DFT results

## VSSe in P6̄m2, no. 187
PBE+D3(BJ) results
density: 5.043 g/cm³
mean distance to the nearest neighbour: 2.413 Å
lattice constant a: 3.216 Å
lattice constant c: 11.91 Å
mean distance from the V site to its 6 nearest neighbours: 2.413 Å

## W3Nb2 in I4/mmm
DFT (PBEsol) results
density: 15.01 g/cm³
mean distance to the nearest neighbour: 2.755 Å
lattice constant a: 3.188 Å
lattice constant c: 16.05 Å
mean distance from the Nb site to its 8 nearest neighbours: 2.789 Å

## β-diniobium nitride in P3̄1m, no. 162
DFT (PBEsol) results
density: 8.397 g/cm³
mean distance to the nearest neighbour: 2.145 Å
lattice constant a: 5.259 Å
lattice constant c: 4.950 Å
mean distance from the Nb site to its 3 nearest neighbours: 2.147 Å
observed: a = 5.267, c = 4.987 Å; Nb2N (hexagonal, P63/mmc): density 8.33 g/cm³

## Nb₂Si₃C₅ in P3m1, no. 156
DFT (PBE) results
density: 4.558 g/cm³
mean distance to the nearest neighbour: 1.961 Å
lattice constant a: 3.200 Å
lattice constant c: 13.56 Å
mean distance from the Nb site to its 4 nearest neighbours: 2.074 Å

## Pb4Sn2Ta2O13 in Imm2
DFT (PBEsol) results
density: 9.073 g/cm³
mean distance to the nearest neighbour: 2.069 Å
lattice constant a: 7.458 Å
lattice constant b: 7.527 Å
lattice constant c: 10.67 Å
mean distance from the Ta site to its 5 nearest neighbours: 1.979 Å

## CuAu-ordered AlGaN2 in P-4m2
DFT (PBE) results
density: 4.624 g/cm³
mean distance to the nearest neighbour: 1.923 Å
lattice constant a: 3.168 Å
lattice constant c: 4.462 Å
mean distance from the Al site to its 4 nearest neighbours: 1.907 Å

## Hf₃VS₈ in P2/m, no. 10
PBE+D3(BJ) results
density: 5.723 g/cm³
mean distance to the nearest neighbour: 2.481 Å
lattice constant a: 6.110 Å
lattice constant b: 3.521 Å
lattice constant c: 11.37 Å
β of the conventional cell: 90.07 °

## Ti2Ag in P63/mmc
DFT (PBE) results
density: 6.403 g/cm³
mean distance to the nearest neighbour: 2.730 Å
lattice constant a: 4.627 Å
lattice constant c: 5.695 Å
mean distance from the Ag site to its 11 nearest neighbours: 2.898 Å

## Li₃NbS₂Te₂ in Cmm2, no. 35
DFT (PBEsol) results
density: 3.486 g/cm³
mean distance to the nearest neighbour: 2.422 Å
lattice constant a: 8.223 Å
lattice constant b: 8.502 Å
lattice constant c: 5.901 Å
mean distance from the Li site to its 2 nearest neighbours: 2.447 Å

## PtTiSi₂ in Pmn2₁, no. 31
DFT (PBEsol) results
density: 8.212 g/cm³
mean distance to the nearest neighbour: 2.511 Å
lattice constant a: 3.545 Å
lattice constant b: 5.467 Å
lattice constant c: 6.242 Å
mean distance from the Ti site to its 10 nearest neighbours: 2.694 Å

## Ti₃AlN in Pm3̄m, no. 221, uniaxial [110] strain of +1.5%
DFT (PBE) results
density: 4.346 g/cm³
mean distance to the nearest neighbour: 2.230 Å
shortest distance from Al to its first shell of neighbours: 2.906 Å
longest distance from Al to its first shell of neighbours: 2.963 Å
mean transverse strain: -0.597 %

## low-temperature 4H-strontium manganite
DFT (PBEsol) results
remark: not the ground state
density: 5.474 g/cm³
mean distance to the nearest neighbour: 1.994 Å
lattice constant a: 5.436 Å
lattice constant b: 9.376 Å
lattice constant c: 9.073 Å
shortest distance from Mn to another atom: 1.848 Å
observed: a = 5.444, b = 9.421, c = 9.063 Å (4-layer polytype, powder, 100 K, combined neutron and synchrotron X-ray Rietveld refinement, on the paper's own axes)

## Ge₂HfN₄ in R3m, no. 160
DFT (PBE) results
density: 7.778 g/cm³
mean distance to the nearest neighbour: 1.993 Å
lattice constant a: 6.075 Å
lattice constant c: 15.22 Å
mean distance from the Hf site to its first shell of neighbours: 2.117 Å

## TaNbN in P4/nmm
DFT (PBE) results
density: 12.03 g/cm³
mean distance to the nearest neighbour: 2.235 Å
lattice constant a: 3.147 Å
lattice constant c: 8.025 Å
mean distance from the Nb site to its first shell of neighbours: 2.237 Å

## ordered MgS₀.₆Se₀.₄ in R3m, no. 160
DFT (PBEsol) results
density: 2.607 g/cm³
mean distance to the nearest neighbour: 2.475 Å
lattice constant a: 4.081 Å
lattice constant c: 49.77 Å
mean distance from the Mg site to its 4 nearest neighbours: 2.496 Å

## CoZnO₂ in P3m1, no. 156, P3m1 ordering, 17% unlike pairs
DFT (PBEsol) results
density: 5.657 g/cm³
mean distance to the nearest neighbour: 1.947 Å
lattice constant a: 3.187 Å
lattice constant c: 15.65 Å

## CdPbS₂ in P4/mmm, no. 123
DFT (PBE) results
density: 6.622 g/cm³
mean distance to the nearest neighbour: 2.883 Å
lattice constant a: 4.085 Å
lattice constant c: 5.765 Å
mean distance from the Cd site to its 6 nearest neighbours: 2.887 Å

## ReSSe in R3m
PBE+D3(BJ) results
density: 9.172 g/cm³
mean distance to the nearest neighbour: 2.436 Å
lattice constant a: 3.123 Å
lattice constant c: 19.11 Å
mean distance from the Re site to its 6 nearest neighbours: 2.472 Å

## Cd₂In₂O₅ in P3̄m1, no. 164
PBE+D3(BJ) results
density: 7.355 g/cm³
mean distance to the nearest neighbour: 2.242 Å
lattice constant a: 3.342 Å
lattice constant c: 12.48 Å
mean distance from the In site to its 6 nearest neighbours: 2.251 Å

## Ni₃Pd in P6̄m2, no. 187
DFT (PBE) results
density: 9.581 g/cm³
mean distance to the nearest neighbour: 2.503 Å
lattice constant a: 2.611 Å
lattice constant c: 8.296 Å
mean distance from the Ni site to its 12 nearest neighbours: 2.571 Å

## B2 MgSc
DFT (PBEsol) results
density: 2.541 g/cm³
mean distance to the nearest neighbour: 3.086 Å
lattice constant a: 3.564 Å
mean distance from the Sc site to its 8 nearest neighbours: 3.086 Å
observed: a = 3.597 Å (experiment quoted from Pearson's Handbook)

## Li₃TaNb₂O₉ in Cm, no. 8
DFT (PBEsol) results
density: 4.796 g/cm³
mean distance to the nearest neighbour: 1.905 Å
lattice constant a: 5.655 Å
lattice constant b: 5.508 Å
lattice constant c: 11.82 Å
β of the conventional cell: 92.01 °

## ScFe6Sn6 in P6/mmm
DFT (PBE) results
density: 8.159 g/cm³
mean distance to the nearest neighbour: 2.730 Å
lattice constant a: 5.371 Å
lattice constant c: 8.898 Å
mean distance from the Fe site to its 10 nearest neighbours: 2.717 Å

## simple cubic arsenic
DFT (PBE) results
density: 6.090 g/cm³
mean distance to the nearest neighbour: 2.734 Å
lattice constant a: 2.734 Å
mean distance from the As site to its 6 nearest neighbours: 2.734 Å
observed: As (gray arsenic (α), R-3m): density 5.73 g/cm³

## KLaHfNbO6 in F-43m, at 2.5 GPa
DFT (PBEsol) results
density: 6.937 g/cm³
mean distance to the nearest neighbour: 2.164 Å

## BNbC₂ in R3m, no. 160
DFT (PBE) results
density: 5.141 g/cm³
mean distance to the nearest neighbour: 1.782 Å
lattice constant a: 3.058 Å
lattice constant c: 15.29 Å
mean distance from the Nb site to its 4 nearest neighbours: 2.049 Å

## ZrSSe in P3m1, no. 156
PBE+D3(BJ) results
density: 4.850 g/cm³
mean distance to the nearest neighbour: 2.598 Å
lattice constant a: 3.686 Å
lattice constant c: 5.886 Å
mean distance from the Zr site to its 6 nearest neighbours: 2.622 Å

## O3-type sodium chromite
DFT (PBEsol) results
density: 4.364 g/cm³
mean distance to the nearest neighbour: 2.095 Å
lattice constant a: 2.989 Å
lattice constant c: 15.79 Å
mean distance from the Cr site to its 6 nearest neighbours: 2.008 Å
observed: a = 2.968, c = 15.94 Å (α-NaFeO2 type)

## CdCu₂O₃ in Cm, no. 8
DFT (PBE) results
density: 6.111 g/cm³
mean distance to the nearest neighbour: 1.992 Å
lattice constant a: 12.73 Å
lattice constant b: 3.402 Å
lattice constant c: 7.432 Å
β of the conventional cell: 103.8 °

## TiSiC₂ in P3m1, no. 156
DFT (PBEsol) results
density: 3.587 g/cm³
mean distance to the nearest neighbour: 1.929 Å
lattice constant a: 3.197 Å
lattice constant c: 20.91 Å
mean distance from the Ti site to its 4 nearest neighbours: 1.997 Å

## thallium hexachlorostannate (Tl₂SnCl₆) in Fm3̄m, no. 225, (001) in-plane biaxial strain of -1.2%
r2SCAN meta-GGA results
density: 4.941 g/cm³
mean distance to the nearest neighbour: 2.677 Å
shortest distance from Cl to its first shell of neighbours: 2.438 Å
longest distance from Cl to its first shell of neighbours: 2.451 Å
strain normal to the (001) plane: 1.271 %

## CaTaNb₂O₆ in Amm2, no. 38
DFT-LDA results
density: 6.926 g/cm³
mean distance to the nearest neighbour: 2.006 Å
lattice constant a: 2.867 Å
lattice constant b: 11.56 Å
lattice constant c: 7.274 Å
mean distance from the Ca site to its 10 nearest neighbours: 2.592 Å